Computed values

Crystal & Symmetry & Case & Functional & Remark & Result & experimental value \\
\hline
BN & Fmm2 & - & LDA & - & formation energy -1.54 eV per atom & BN (phase not stated): formation enthalpy = -60.1 kcal/mol (298 K, mean of calorimetric and equilibrium measurements) \\
wurtzite InAs & - & (10-10) face, 11.2 Å film & PBEsol & - & ionization potential 4.88 eV & InAs (F-43m): ionisation energy = 5.31 eV (photothreshold) \\
Co6Fe4NiPt intermetallic & Fmm2 & - & PBEsol & - & net magnetic moment 1.73 μB per atom & - \\
IrGa3 & P42/mnm & - & RPBE & doubtful: it includes the strain energy of another functional's geometry & formation energy -0.28 eV per atom & formation enthalpy = -165 kJ/mol (298 K, direct synthesis calorimetry) \\
HfTiC2 (hafnium titanium carbide) & R-3m & B at the C position (BC), 1 in 14 & r2SCAN & - & density of states within about 0.4 eV of the Fermi level 0.162 states/eV per atom & - \\
CaAu2Cd & Fm-3m & - & AM05 & - & density of states within about 0.2 eV of the Fermi level 0.373 states/eV per atom; mean Fermi velocity 9.595 10⁵ m/s & - \\
CoAg intermetallic & P-6m2 & - & LDA & - & elastic constant C12 167.8 GPa; elastic constant C13 109.6 GPa; elastic constant C33 270.7 GPa; elastic constant C44 45.26 GPa; largest spin moment on one atom 1.627 μB & - \\
TaAsP & C2/m & (100) surface, 15.9 Å film & LDA & - & work function 4.96 eV & - \\
Sc3InN4 (scandium indium nitride) & R-3m & neutral N monovacancy (VN) (next to 3 In and 3 Sc), 32-atom cell & PBE & - & computed widest gap near the Fermi level 0.479 eV; computed gap between filled and empty levels 0.000 eV & - \\
InGa2AlSb4 (indium gallium aluminum antimonide) & P3m1 & - & PBEsol & doubtful & shear modulus (Hill average) 23.62 GPa; Young's modulus (Hill average) 60.93 GPa; elastic constant C11 81.49 GPa; elastic constant C12 34.17 GPa; elastic constant C13 27.92 GPa; elastic constant C33 92.37 GPa & - \\
PtCu3 intermetallic & C2/m & (010) face, 6.8 Å film & PBEsol & - & work function 4.68 eV & - \\
NbW2MoS8 (niobium tungsten molybdenum sulfide) & P3m1 & neutral S monovacancy (VS) (site 3 of 8), 36-atom cell & PBE+rVV10L & doubtful & density of states within about 0.4 eV of the Fermi level 0.214 states/eV per atom & - \\
InGa5Al2N8 (indium gallium aluminum nitride) & I-4m2 & neutral antisite Al on the Ga sublattice (AlGa) (site 1 of 2), 32-atom cell, from the pure elements & PBEsol & - & formation energy -1.73 eV & - \\
SiO2 & I-4 & (110) face, 18.8 Å film & PBE+D3 & - & ionization potential 8.13 eV & SiO2 (amorphous): ionisation energy = 9.4 eV \\
CsKSe3 (cesium potassium selenide) & Cm & - & PBE+D3(BJ) & doubtful: it includes the strain energy of another functional's geometry & formation energy -0.82 eV per atom & - \\
KNa4Cl5 (potassium sodium chloride) & C2/m & neutral O in an interstitial position (O_i), 30-atom cell & r2SCAN & - & largest shift of a host atom 0.477 Å & - \\